Computed values

Zr8C4O (space group P-4m2) by DFT (LDA) => average DOS within approximately ±0.4 eV of the Fermi level 0.550 states/eV per atom
Cu2Nb2O7 (space group C2/m) by hybrid DFT (HSE06) => ⟨d⟩ from the Cu site to its 6 NNs 2.206 Å
ordered InP0.375Sb0.625 (space group P3m1) by PBEsol+D3(BJ) => theoretical band gap 0.0 eV
LiFeSe2 (space group I4_1/amd) by DFT (r2SCAN) => net spin moment 0.8 μ_B/atom
C10H2F4O2S (space group P-1) by rVV10 (remark: without LO-TO splitting) => highest phonon wavenumber at q = 0 (without LO–TO splitting) 3192 cm⁻¹
V4Mo3Os2 (space group P-3m1), at 8 GPa by DFT-PBEsol => average DOS within approximately ±0.2 eV of the Fermi level 0.618 states/eV per atom
ordered Ge4BiAs0.5P1.5 (space group Pm) by hybrid DFT (HSE06) => theoretical band gap 0.0 eV
MgV2O4 (space group I4_1/amd), under 10 GPa by SCAN => maximum spin magnetic moment on a single atom 1.730 μ_B; vs experiment: MgV2O4 (I41/amd) at ambient pressure: ordered moment 0.7 μB (for V, neutron diffraction)
FePt2Ni6 (space group C2/m) by MACE-MPA-0 (machine-learned potential) (remark: without LO-TO splitting) => highest phonon wavenumber at q = 0 (without LO–TO splitting) 243 cm⁻¹
Na2SnCl6 (sodium hexachlorostannate(IV)) (space group Fm-3m) by DFT (r2SCAN) (remark: doubtful) => hole conductivity effective mass (directional harmonic mean) 1.358 m_e
ordered Cs0.5K2.5P (space group P3m1) by hybrid DFT (HSE06) => ΔEf -0.2 eV per atom
TaMnGa (space group I4mm) by MACE-MPA-0 (machine-learned potential) (remark: doubtful: it relaxed to a cell whose proportions differ from the given one's by over 8%) => cell volume per atom 14 Å3/atom
ordered PbZnSe0.5Te1.5 (space group P-4m2), under 3 GPa by DFT-PBEsol => cell volume per atom 31 Å3/atom
La6Co2Ni (space group P-31m) by DFT-PBEsol => average DOS within approximately ±0.2 eV of the Fermi level 1.048 states/eV per atom, G_VRH 10.80 GPa, polycrystalline Young's modulus (Hill) 28.09 GPa, elastic stiffness c11 45.44 GPa, elastic stiffness c12 17.69 GPa, elastic stiffness c13 12.83 GPa
Cu3BrI2 (space group Imm2) by PET-OMAD-S (machine-learned potential) => lowest ω_opt(Γ) (< 0 if imaginary) 45.10 cm⁻¹
Na2Sc2As2O (space group I4/mmm), ε = +3.6% along [001], all other strain components zero by DFT-PBEsol => average DOS within approximately ±0.2 eV of the Fermi level 0.098 states/eV per atom, energy relative to the unstrained structure 5.182 meV/atom, uniaxial stress (tension positive) 2.317 GPa
RbNa2Au3BiSb (space group R3m) by hybrid DFT (HSE06) => theoretical direct gap Eg,dir 0.777 eV
Hf3PtS8 (space group P-3m1) by r2SCAN+D3(BJ) => crystallographic density Dx 6.412 g cm⁻³, average nearest-neighbor distance 2.496 Å, cell parameter a 3.597 Å, cell length c 22.81 Å, ⟨d⟩ from the S site to its 3 NNs 2.496 Å
ZnGaF5 (space group Immm) by PET-MAD-S 1.6+D3(BJ) (machine-learned potential) => ΔEf -2.7 eV per atom
Ga2Al2NP3 (space group Cm), +1% (100) biaxial strain by hybrid DFT (HSE06) => longest center-to-vertex distance in the Al coordination polyhedron 2.096 Å, strain perpendicular to the (100) plane -0.442 %
Cu2ZnSnS2Se2 (space group C2) by DFT (r2SCAN) => ⟨d⟩ from the Zn site to its 4 NNs 2.411 Å
Rb3K2LiAs2 (space group R-3m), on the lattice of Rb3K2LiSb2 by hybrid DFT (HSE06) => K0 7 GPa
Ir2ZnAl (space group P4_2/mmc) by rVV10 (remark: doubtful) => average DOS within approximately ±0.4 eV of the Fermi level 0.288 states/eV per atom
C8H6Se2 (space group P2_1/c), under 6 GPa by PET-OMat-S+D3(BJ) (machine-learned potential) => lowest ω_opt(Γ) (< 0 if imaginary) 62.60 cm⁻¹
CoNiCuAl2 (space group P3m1), under 12 GPa by r2SCAN+rVV10 => average DOS within approximately ±0.2 eV of the Fermi level 0.504 states/eV per atom
CHN5O3 (space group Cc) by rVV10 (remark: doubtful) => unit-cell parameter b 8.970 Å; vs experiment: a = 7.995, b = 9.14, c = 6.227 Å (single crystal, 173 K, single-crystal X-ray diffraction, on the paper's own axes)
Mo3IrN (space group Pm-3m), at the lattice parameters of Cr3IrN by DFT (r2SCAN) => K0 594 GPa
LaAsSb (space group P4/nmm) by DFT-PBEsol => crystallographic density Dx 7.055 g cm⁻³, average nearest-neighbor distance 3.010 Å, cell parameter a 4.329 Å, cell length c 8.430 Å, ⟨d⟩ from the La site to its 9 NNs 3.213 Å
Lu4ZrAg5 (space group P4/mmm) by DFT-PBEsol => average DOS within approximately ±0.2 eV of the Fermi level 0.775 states/eV per atom
Co2Al2Sn (space group P-3m1) by DFT (r2SCAN) => ΔEf -0.2 eV per atom
ordered Ga0.25Al0.75P0.75As0.25 (space group P3m1) by hybrid DFT (HSE06) => cell volume per atom 21 Å3/atom
BaAu2HfTe4 (space group I222) by SCAN => theoretical band gap 1.4 eV